DFT results

YSc3InN5 (R3m) by PET-OMat-S (machine-learned potential) -> C44 99.55 GPa, isotropic Poisson ratio (VRH) 0.237, polycrystalline P-wave velocity 7.773 km/s, transverse wave speed cT in a polycrystalline solid 4.561 km/s, Debye temperature (elastic) 649.4 K
InGa2P2Sb (I-4m2, No. 119), on the lattice of InGa2As2Sb by PET-OMat-S (machine-learned potential) (remark: without LO-TO splitting) -> highest-frequency Γ mode without LO–TO splitting 287 cm⁻¹
wurtzite GaAs (P6_3mc, No. 186) by PBE+D4 -> calculated smallest direct gap 0.476 eV; vs experiment: GaAs (F-43m): band gap 1.5 eV (300 K)
yttrium rhenium rhodium silicide YReRh2Si2 (Cmmm, No. 65) by DFT-PBE -> N(E) within ~0.2 eV of EF 0.693 states/eV per atom
ordered InAl0.5Ga0.5O3 (R3, No. 146) by DFT-PBE -> bulk modulus 162 GPa
cotunnite (PbCl2), +2.4% biaxial strain in the (010) plane by DFT-PBE -> volume per atom 28.7 Å³ per atom; vs experiment: unstrained PbCl2 (Pnma): volume 25.91 Å³/atom (diffraction)
ordered Ga0.375Al0.625As (P3m1, No. 156), P3m1 order with 12% unlike pairs by MACE-MPA-0+D3(BJ) (machine-learned potential) -> formation energy from the elements -0.38 eV per atom
Fe2OF3 (Cmcm, No. 63), +1% biaxial strain in the (001) plane by PET-OMat-S (machine-learned potential) (remark: not the ground state) -> volume per atom 12.3 Å³ per atom